ZrTi2S2Se4 (space group P3m1) by optB86b-vdW => V/N 21.8 Å3/atom
GaB4As4Sb (space group Imm2) by optPBE-vdW => theoretical min. direct gap 0.314 eV
In$_{2}$Ga$_{2}$SSe$_{3}$ (space group Pm), (001) in-plane biaxial strain of -2% by optB86b-vdW => theoretical E$_{gap}$ 1.04 eV
Mo$_{3}$Ag (space group Cmmm) by r2SCAN meta-GGA => lattice parameter along the a axis 3.200 angstrom, b-axis length 4.375 angstrom, cell parameter along the c axis 9.167 angstrom, mass per unit volume 10.24 g/cc, mean nearest-neighbor separation 2.710 angstrom
Mo2O2IBr3 (space group P1) by rVV10 (remark: doubtful: it relaxed to a cell whose proportions differ from the given one's by over 8%) => average DOS within approximately ±0.2 eV of the Fermi level 0.465 states/eV per atom, near-E$_{F}$ spin polarization -2.97 %, maximum spin magnetic moment on a single atom 0.690 μ_B
InAl$_{2}$NSb$_{2}$ (space group Cm) by r2SCAN meta-GGA => mass per unit volume 5.146 g/cc, mean nearest-neighbor separation 2.291 angstrom, lattice parameter along the a axis 13.86 angstrom, b-axis length 3.159 angstrom, cell parameter along the c axis 6.567 angstrom, conventional-cell β 106.9 degrees
Zn$_{2}$HfSnO$_{6}$ (space group R3) by GW (G0W0@PBEsol) => theoretical min. direct gap 4.259 eV
ScSeF (space group P6$_{3}$/mmc), using the YSeF cell parameters by r2SCAN meta-GGA => mean nearest-neighbor separation 2.547 angstrom, average nearest-neighbor distance at the 3-coordinate Sc site 2.297 angstrom
VAu$_{3}$ (space group Pm$\bar{3}$m) by r²SCAN+rVV10 => total magnetic moment per atom 0.89 μB per atom
IrAgCu$_{3}$ (space group Cm) by r2SCAN meta-GGA => lowest zone-center optical phonon frequency (negative if imaginary) 49.13 cm⁻¹
HgBeZn2S2Se2 (space group P2) by r²SCAN-L => electron effective mass m* 0.15 m_0
Sc$_{2}$MgS$_{4}$ (space group R3m) by HSE06 hybrid DFT => V/N 22.7 Å3/atom; vs expt.: Sc2MgS4 (Fd-3m): volume 21.43 Å³/atom (diffraction)
Ba$_{2}$CdF$_{6}$ (space group Immm) by DFT (PBEsol) => V/N 17.0 Å3/atom
Mg$_{2}$Cu$_{3}$As (space group R$\bar{3}$m) by vdW-DF-cx => V/N 14.9 Å3/atom
SrHfO3 (space group R-3) by DFT-LDA => V/N 14.1 Å3/atom
B2 ScAg (space group Pm$\bar{3}$m) by r2SCAN meta-GGA => average DOS within approximately ±0.4 eV of the Fermi level 0.830 states/eV per atom
CuSiAsTe (space group R3m) by DFT-LDA => average DOS within approximately ±0.2 eV of the Fermi level 0.293 states/eV per atom, mean magnitude of the group velocity on the Fermi surface 4.284 10⁵ m/s
Li$_{3}$HfZr$_{2}$Se$_{6}$ (space group P$\bar{3}$1m) by PET-OMAD-S (machine-learned potential) => V/N 19.3 Å3/atom
NbVN2 (space group Imm2), +2.4% uniaxial strain along [001] by SevenNet-l3i5 (machine-learned potential) => V/N 10.1 Å3/atom
TiZr$_{2}$MoN$_{4}$ (space group P3m1) by DFT (PBEsol) => average DOS within approximately ±0.2 eV of the Fermi level 0.659 states/eV per atom, near-E$_{F}$ spin polarization 1.64 %, shear modulus (VRH average) 141.7 GPa, VRH-averaged elastic modulus E 361.9 GPa, stiffness matrix element C11 430.0 GPa, stiffness matrix element C12 158.3 GPa
MgSc2N (space group R-3m) by vdW-DF => average DOS within approximately ±0.2 eV of the Fermi level 0.727 states/eV per atom, mean magnitude of the group velocity on the Fermi surface 2.437 10⁵ m/s
Ca$_{4}$AsSeSCl (space group I$\bar{4}$m2) by r2SCAN meta-GGA => static ε$_{r}$ 12.0
Nb$_{6}$CN$_{5}$ (space group Amm2) by HSE06 hybrid DFT => theoretical E$_{gap}$ 0.00 eV
Ba$_{3}$In$_{4}$O$_{9}$ (space group R3) by r²SCAN0 => theoretical E$_{gap}$ 4.22 eV
V$_{2}$MnRu$_{3}$ (space group P4/mmm) by PET-OMat-S (machine-learned potential) (remark: not the ground state) => V/N 13.7 Å3/atom
FrYSe2 (space group R-3m) by MS0 => formation energy per atom -1.87 eV/atom
Pt$_{6}$MgAl (space group Fm$\bar{3}$m) by r2SCAN meta-GGA => formation energy per atom -0.68 eV/atom
TaPd5 (space group Cmmm), +2.4% biaxial strain in the (010) plane by rev-vdW-DF2 => average DOS within approximately ±0.2 eV of the Fermi level 0.544 states/eV per atom
Na$_{2}$InScS$_{4}$ (space group P$\bar{3}$m1) by r2SCAN meta-GGA => formation energy per atom -1.56 eV/atom
Ti2SnS6 (space group P-3m1) by r²SCAN+rVV10 => lowest zone-center optical phonon frequency (negative if imaginary) 24.43 cm⁻¹
MgInZr$_{8}$Cu$_{2}$ (space group I4/mmm) by PET-OMat-S (machine-learned potential) => V/N 21.1 Å3/atom
VTe2 (space group P-3m1) by HSE06 hybrid DFT => theoretical E$_{gap}$ 0.00 eV